Computed values

DFT-PBEsol gives 2H delafossite CuGaO₂ (-1.5% biaxial strain in the (0001) plane) (remark: doubtful) a hole conductivity effective mass (directional harmonic mean) of 3.200 m_e.

mBJ gives AlGa₂N₄Y (#82) a hole conductivity effective mass (directional harmonic mean) of 1.964 m_e.

DFT-PBE gives Cs₂GeI₆Pb (#225) a hole conductivity effective mass (directional harmonic mean) of 0.064 m_e.

revPBE predicts that Ag₅Cl₂PS₄ (#38) (remark: doubtful) has a hole conductivity effective mass (directional harmonic mean) of 1.405 m_e.

DFT-PBEsol predicts that Cl₂Li₅PS₄ (#38) has a hole conductivity effective mass (directional harmonic mean) of 1.360 m_e.

DFT (LDA) gives MoSTe (#160) (remark: doubtful: the gap is so narrow that the bands may be inverted) a hole conductivity effective mass (directional harmonic mean) of 0.776 m_e.

DFT-r2SCAN predicts that Ca₂H₃O₆P (#189) (+3.6% uniaxial strain along [0001]) (remark: doubtful) has a hole conductivity effective mass (directional harmonic mean) of 4.631 m_e.

DFT-PBE gives YTlO3 (R32) a hole conductivity effective mass (directional harmonic mean) of 2.048 m_e, a G_H of 38.17 GPa, a VRH Young's modulus of 103.8 GPa, a second-order elastic constant C11 of 200.2 GPa and a second-order elastic constant C12 of 113.6 GPa.

DFT-PBE predicts that ordered Cs₀.₅Rb₀.₅Cl (#164) (remark: doubtful) has a hole conductivity effective mass (directional harmonic mean) of 2.311 m_e.

DFT-PBEsol predicts that InGa3O6 (R3) (+2% biaxial strain in the (0001) plane, other dimensions held) has a hole conductivity effective mass (directional harmonic mean) of 1.633 m_e, an E_strained − E_unstrained of 11.74 meV atom⁻¹ and an average in-plane normal stress (+ tensile, − compressive) of 9.215 GPa.

DFT-PBE gives AlLaS₈Ta₂ (#8) (remark: doubtful) a hole conductivity effective mass (directional harmonic mean) of 2.433 m_e.

DFT-PBEsol gives a sheet of Al2TeSe a hole conductivity effective mass (directional harmonic mean) of 0.222 m_e and an in-plane ⟨Y_2D⟩ of 62.38 N/m.

DFT-r2SCAN gives c-AsB a hole conductivity effective mass (directional harmonic mean) of 0.217 m_e.

revPBE predicts that BiNa₂NbO₆ (#148) has a hole conductivity effective mass (directional harmonic mean) of 3.734 m_e.

PW91 gives Al₂BaO₆Zr (#123) a hole conductivity effective mass (directional harmonic mean) of 2.033 m_e.

DFT (LDA) predicts that GeSi₂ (#156) (-1% uniaxial strain along [0001]) has a hole conductivity effective mass (directional harmonic mean) of 0.196 m_e, an E_strained − E_unstrained of 1.142 meV atom⁻¹ and a uniaxial stress σ (positive in tension) of -1.812 GPa.

DFT-PBEsol predicts that BaSnPCl (R3m) has a hole conductivity effective mass (directional harmonic mean) of 0.853 m_e.

DFT-PBEsol gives MgInGaO4 (Imma) a hole conductivity effective mass (directional harmonic mean) of 1.342 m_e, a G_H of 67.14 GPa, a VRH Young's modulus of 176.0 GPa, a Voigt-Reuss-Hill Poisson ratio ν_VRH of 0.311 and a longitudinal sound velocity v_l (polycrystalline) of 6.630 km/s.

In the lab, unstrained AgBr (Fm-3m) shows a hole mass of 1.1 m_e (polaron mass, cyclotron resonance). DFT-PBE gives AgBr (#216) (+1% biaxial strain in the (001) plane) a hole conductivity effective mass (directional harmonic mean) of 0.593 m_e, an E_strained − E_unstrained of 0.229 meV atom⁻¹ and an average in-plane normal stress (+ tensile, − compressive) of 0.123 GPa.

DFT-PBE gives AlCsO₄Si (#173) (remark: doubtful) a hole conductivity effective mass (directional harmonic mean) of 1.728 m_e.

DFT-PBE predicts that GeSiN2O (P21) (+1.5% biaxial strain in the (100) plane) (remark: doubtful) has a hole conductivity effective mass (directional harmonic mean) of 6.438 m_e.

DFT-r2SCAN predicts that ordered ThNBr₀.₅Cl₀.₅ (#11) (+1.5% biaxial strain in the (001) plane) (remark: doubtful) has a hole conductivity effective mass (directional harmonic mean) of 1.149 m_e.

DFT-PBEsol predicts that AlGe2TaO6 (P4/mmm) (remark: doubtful) has a hole conductivity effective mass (directional harmonic mean) of 0.434 m_e.

In experiments on YTaO4 (P2/c), the Young's modulus is 182 GPa (film, nanoindentation). DFT-PBEsol gives YTaO4 (Cmmm) a hole conductivity effective mass (directional harmonic mean) of 2.303 m_e, a G_H of 80.06 GPa, a VRH Young's modulus of 210.1 GPa, a Voigt-Reuss-Hill Poisson ratio ν_VRH of 0.312 and a longitudinal sound velocity v_l (polycrystalline) of 6.453 km/s.

DFT-PBEsol gives ordered BaHf₀.₇₅Zr₀.₂₅S₃ (#2) (-2% uniaxial strain along [001]) a hole conductivity effective mass (directional harmonic mean) of 0.350 m_e, an E_strained − E_unstrained of 3.902 meV atom⁻¹ and a uniaxial stress σ (positive in tension) of -2.612 GPa.

DFT-PBEsol predicts that ordered Al₀.₅In₀.₅GaZnO₄ (#6) (-0.5% uniaxial strain along [100]) (remark: doubtful) has a hole conductivity effective mass (directional harmonic mean) of 1.149 m_e.

SCAN gives HfGeO4 (P-4m2) (remark: doubtful) a hole conductivity effective mass (directional harmonic mean) of 1.621 m_e.

r2SCAN+rVV10 predicts that MgO₆Zn₅ (#21) has a hole conductivity effective mass (directional harmonic mean) of 0.650 m_e.

DFT-r2SCAN gives rock-salt SrS (Fm-3m) (+1% uniaxial strain along [001]) a hole conductivity effective mass (directional harmonic mean) of 0.567 m_e, an E_strained − E_unstrained of 0.939 meV atom⁻¹ and a uniaxial stress σ (positive in tension) of 1.069 GPa.

DFT-PBE gives ordered Mg₀.₅Cd₀.₂₅Zn₀.₂₅O (#99) a hole conductivity effective mass (directional harmonic mean) of 0.746 m_e.

DFT-PBE gives ordered MgSn₀.₅Ge₀.₅O₃ (#146) (-0.5% biaxial strain in the (0001) plane) a hole conductivity effective mass (directional harmonic mean) of 1.880 m_e, an E_strained − E_unstrained of 0.751 meV atom⁻¹ and an average in-plane normal stress (+ tensile, − compressive) of -1.912 GPa.

DFT-r2SCAN gives ordered Ba₀.₅Ca₀.₅TiO₃ (#225) (remark: doubtful) a hole conductivity effective mass (directional harmonic mean) of 1.174 m_e.